formula  space group  system  method  remark  volume [Å³/atom]  lab value
W<sub>3</sub>MoS<sub>7</sub>Se  P3m1  -1% uniaxial strain along [1-100]  GFN1-xTB (tight binding)  -  17.2  -
In2AlAsSb2  Imm2  +2.4% biaxial strain in the (100) plane  LDA  -  30.3  -
Mo<sub>3</sub>Fe<sub>3</sub>Al<sub>2</sub>  R-3m  -  MACE-MPA-0 (machine-learned potential)  -  13.4  -
Na<sub>3</sub>AlP<sub>2</sub>  C2/c  -4.5% biaxial strain in the (001) plane  PBEsol  doubtful: it relaxed to a cell whose proportions differ from the given one's by over 8%  20.9  unstrained Na3AlP2 (Ibam): volume = 22.63 Å³/atom (diffraction)
Hg<sub>2</sub>CdTe<sub>3</sub>  C2  -  PET-MAD-S 1.6 (machine-learned potential)  -  33.2  -
cubic lanthanum ferrite  -  -  PBEsol+U  doubtful  11.8  LaFeO3 (Pnma): volume = 12.10 Å³/atom (50 K, diffraction)
Al<sub>3</sub>As<sub>2</sub>Sb  Imm2  +2.4% uniaxial strain along [100]  LDA  -  24.5  -
BiCrO3  R32  -1% uniaxial strain along [0001]  PET-OMat-S (machine-learned potential)  -  13.4  unstrained BiCrO3 (C2/c): volume = 11.77 Å³/atom (50 K, diffraction)